DFT results

With PET-OMAD-S (machine-learned potential), we obtain for Li₅PS₄Cl₂ in Amm2, orthorhombic (under biaxial strain of -1% in the (001) plane) a volume of 17.8 Å³/atom. With PBE, we obtain for ordered Ge₀.₂Si₀.₈C in Cm, monoclinic (+3% axial strain along [010] at fixed cross-section) a mean distance to the nearest neighbour of 1.910 Å, a shortest distance from Si to its first shell of neighbours of 1.890 Å and a longest distance from Si to its first shell of neighbours of 1.941 Å. Calculations on Ag₂CoP₂O₇ in C2/c, monoclinic with PBE+U yield a formation energy of -1.92 eV/atom. Calculations on Si₂GeO₆ in C222, orthorhombic (P = 2.5 GPa) with PBEsol+D3(BJ) yield a volume of 14.1 Å³/atom. Calculations on B2 LaZn with PBE yield a volume of 26.6 Å³/atom. Measurements on it find a volume of 26.37 Å³/atom (diffraction). Calculations on Hf₂ZrTiO₈ in P2, monoclinic (under uniaxial strain of +1.6% in the [001] direction) with PBEsol (remark: doubtful) yield a hole mass (harmonic mean over directions) of 2.983 m_e. With PBE+D3(BJ), we obtain for ordered Bi₂Se₁.₅Te₁.₅ in Pm, monoclinic (under biaxial strain of +0.5% in the (001) plane) (remark: doubtful: the k-points may have missed a band edge, or a crossing of bands) an electron effective mass of 0.15 m_e. Calculations on BaSrTiSnO₆ in F4̄3m, cubic with PBEsol yield a formation energy of -2.77 eV/atom. Calculations on sinoite (Si₂N₂O) (under uniaxial strain of +2.4% in the [010] direction) with PET-OMat-S (machine-learned potential) yield a volume of 12.3 Å³/atom. Experiment gives unstrained Si2N2O (Cmc21) a volume of 11.82 Å³/atom (diffraction). Calculations on monoclinic NaOH (under uniaxial strain of -3% in the [100] direction) with PET-OMat-S (machine-learned potential) yield an energy relative to the unstrained cell of 2.669 meV/atom and a uniaxial stress, positive in tension of -2.591 GPa. Calculations on Li2TaNbO6 in R3 (+2% biaxial strain in the (0001) plane) with PBEsol yield a lattice constant a of 5.241 Å, a lattice constant c of 13.64 Å, a density of 5.894 g/cm³, a mean distance to the nearest neighbour of 1.949 Å, a shortest distance from Li to its first shell of neighbours of 2.099 Å and a longest distance from Li to its first shell of neighbours of 2.302 Å. With PBEsol, we obtain for InAlO₃ in Cm, monoclinic (fixed GaAlO₃ cell) a computed smallest direct gap of 2.119 eV. Calculations on MoSb in P6̄m2, hexagonal with MACE-MPA-0 (machine-learned potential) yield a lowest optical phonon at the zone centre (negative if imaginary) of 208.4 cm⁻¹. Calculations on W₂Co₂CuAl₃ in Pmmm, orthorhombic (under biaxial strain of -0.75% in the (100) plane) with PET-OMat-S (machine-learned potential) (remark: doubtful: it relaxed to a cell whose proportions differ from the given one's by over 8%) yield an energy relative to the unstrained cell of 0.377 meV/atom and a mean in-plane stress, positive in tension of -0.654 GPa. Calculations on Si with LDA yield a computed smallest direct gap of 2.545 eV. Experimentally, it has a smallest direct gap of 3.3 eV (diamond, 300 K). With MACE-MPA-0 (machine-learned potential), we obtain for TaWMoRu in F-43m a shear modulus (Hill average) of 94.54 GPa, a Young's modulus (Hill average) of 256.1 GPa, an elastic constant C11 of 416.8 GPa, an elastic constant C12 of 232.2 GPa, an elastic constant C44 of 96.05 GPa and a Poisson's ratio (Hill average) of 0.355. Calculations on ZrNiSi₂ in P4/mmm, tetragonal with revPBE yield a volume of 14.8 Å³/atom. With PBEsol, we obtain for KAsO₂ in Pbcm, orthorhombic (under biaxial strain of -2% in the (100) plane) a lattice constant a of 7.225 Å, a lattice constant b of 7.241 Å, a lattice constant c of 5.309 Å, a density of 3.492 g/cm³, a mean distance to the nearest neighbour of 1.964 Å and a shortest distance from As to its first shell of neighbours of 1.711 Å. Experiment gives KAsO2 (Pbcm) a = 7.151, b = 7.48, c = 5.392 Å (diffraction, on the paper's own axes). Calculations on Ba₂Mn₃As₂O₂ in I4̄m2, tetragonal with HSE06 yield a largest spin moment on one atom of 3.977 μB. With SevenNet-0+D3(BJ) (machine-learned potential), we obtain for ordered GaTe₀.₅Se₀.₅ in P6̄m2, hexagonal (under uniaxial strain of -1.6% in the [112̄0] direction) an energy relative to the unstrained cell of 1.052 meV/atom and a uniaxial stress, positive in tension of -0.787 GPa. Calculations on a 2D sheet of BiSb₃S₆ (fixed BiSb₃Se₆ cell) with r2SCAN+rVV10 (remark: doubtful) yield an electron affinity of 5.44 eV. Calculations on Co4HfZrSi4 in C2/m (+2% biaxial strain in the (010) plane, other dimensions held) with PBEsol yield a density of states within about 0.2 eV of the Fermi level of 0.536 states/eV per atom, an energy relative to the unstrained cell of 14.82 meV/atom and a mean in-plane stress, positive in tension of 8.635 GPa. With B3LYP, we obtain for antifluorite Li2Te in Fm-3m a computed smallest direct gap of 4.511 eV. With HSE06@PBE, we obtain for Cs₂AgSbCl₆ double perovskite in Fm3̄m, cubic (under biaxial strain of -1% in the (110) plane) a computed band gap of 2.08 eV. Calculations on Fe₃Zn₆Al₄ in P6₃/mmc, hexagonal with PBE yield a magnetic moment of 0.00 μB/atom. Calculations on PbAl₂ZrO₆ in P4/mmm, tetragonal with r2SCAN (remark: doubtful) yield a hole mass (harmonic mean over directions) of 0.480 m_e. With rev-vdW-DF2, we obtain for ReAg₂Cl₆ in R3̄, rhombohedral (under biaxial strain of -2.4% in the (0001) plane) a largest spin moment on one atom of 2.245 μB, an energy relative to the unstrained cell of 4.531 meV/atom and a mean in-plane stress, positive in tension of -1.216 GPa. Calculations on wurtzite SiGe in P63mc with LDA yield a computed smallest direct gap of 0.434 eV. Calculations on Na₃BiSe₄ in I4̄3m, cubic with PET-OMAD-S (machine-learned potential) yield a bulk modulus of 23 GPa. Calculations on PtAgCuAl in Pmmm, orthorhombic (P = 3 GPa) with PBE yield a computed band gap of 0.00 eV. With r2SCAN, we obtain for RuNbO₄ in I4̄m2, tetragonal (remark: doubtful) a spin polarisation near the Fermi level of -71.61 % and a largest spin moment on one atom of 0.802 μB. Calculations on ordered Ba₀.₅Ca₀.₅Ga₂ in Pmmm, orthorhombic with PBEsol yield a density of states within about 0.2 eV of the Fermi level of 0.491 states/eV per atom.